crystal  space group  case  functional  remark  result  experiment
PdCuGaO4  Imma  neutral Cu-on-Pd antisite, 28-atom cell  PBEsol+U  -  computed largest gap near EF 0.201 eV; computed occupied-unoccupied gap 0.201 eV  -
Ga₅AlP₅Sb  Pmm2, orthorhombic  neutral gallium on the phosphorus site (site 2 of 5), 24-atom cell  HSE03  doubtful  computed largest gap near EF 0.996 eV; net spin magnetisation per cell 0.000 μB  -
ordered Mg₀.₄Cd₀.₂Zn₀.₄O  I4̄m2, tetragonal  antimony dopant on a cadmium site, 1 in 5  HSE06  -  computed largest gap near EF 2.018 eV; computed occupied-unoccupied gap 0.000 eV  -
MgCd₂S₃  Immm, orthorhombic  phosphorus dopant on a sulfur site (site 2 of 2), 1 in 15  HSE06  -  computed largest gap near EF 0.950 eV; computed occupied-unoccupied gap 0.000 eV  -
Ga₂S₂Te  I4₁md, tetragonal  selenium dopant on a gallium site, 1 in 12  mBEEF  -  computed largest gap near EF 1.621 eV; computed occupied-unoccupied gap 0.195 eV  -
VPO₅  -  neutral vanadium on the phosphorus site in a sheet, 28-atom cell  HSE06  -  computed largest gap near EF 3.296 eV; computed occupied-unoccupied gap 3.296 eV  -
Ruddlesden–Popper Sr3Ti2O7  I4/mmm  Na substituting for Sr (12-fold site), 1 in 6  HSE06  -  computed largest gap near EF 2.978 eV; computed occupied-unoccupied gap 0.000 eV; net spin magnetisation per cell 1 μB; max. atomic spin moment ms 0.119 μB  undoped Sr3Ti2O7 (I4/mmm): band gap 3.44 eV (powder, 295 K, diffuse reflectance)
Al₃B₂P₄As  Cm, monoclinic  silicon dopant on an aluminum site (next to 1 As and 3 P), 1 in 21  HSE06  doubtful: the cell isn't fully relaxed  computed largest gap near EF 1.156 eV; computed occupied-unoccupied gap 0.000 eV  -
AgAlSSe  I2₁2₁2₁, orthorhombic  -  RS-DDH  -  computed largest gap near EF 2.856 eV; computed occupied-unoccupied gap 2.856 eV  -
TiTa3O6  R-3  S substituting for O (4-fold site), 1 in 24  HSE06  -  computed largest gap near EF 1.148 eV; computed occupied-unoccupied gap 1.148 eV  -
Ca₃V₂O₈  C2/m, monoclinic  potassium dopant on a calcium site (site 1 of 2), 8.33% K  r2SCAN  -  computed largest gap near EF 3.622 eV; computed occupied-unoccupied gap 0.000 eV  undoped Ca3V2O8 (R3c): band gap 3.55 eV (powder, UV-vis diffuse reflectance)
Cu2InAlO4  C2/m  neutral Al vacancy, 32-atom cell  r2SCAN  -  computed largest gap near EF 1.127 eV; computed occupied-unoccupied gap 0.000 eV  -
Sc3In2Al2N7  R3m  O substituting for N (site 7 of 7), 3.57% O  r2SCAN+SOC  -  computed largest gap near EF 1.407 eV; computed occupied-unoccupied gap 0.000 eV  -
Cd2SSe  R3m  neutral Cd vacancy (site 4 of 8), 48-atom cell  LDA  -  computed largest gap near EF 0.301 eV; computed occupied-unoccupied gap 0.000 eV  -
ordered Cd₀.₅Zn₀.₅S₀.₃₇₅Se₀.₆₂₅  P3m1, trigonal  -  WC  -  computed largest gap near EF 0.608 eV; computed occupied-unoccupied gap 0.608 eV  -
SrSnO₃  Imma, orthorhombic  sulfur dopant on an oxygen site (3-fold site), 2.78% S  LDA  -  computed largest gap near EF 1.397 eV; computed occupied-unoccupied gap 1.397 eV  undoped SrSnO3 (perovskite, Pnma): optical gap 4.06 eV